DFT results

compound, space group, theory, theoretical least direct gap [eV], theoretical band gap with spin-orbit coupling [eV], experimental value
LaZnAsO, R-3m, DFT-HSE06, 1.66, 1.58, "LaZnAsO (phase not stated): band gap 1.5 eV (approximate); LaZnAsO (tetragonal ZrCuSiAs-type, P4/nmm): band gap 1.5 eV (quoted from earlier work)"
monoclinic AuKPTe3, "C2/m, #12", r2SCAN+rVV10, 0.63, 0.59, -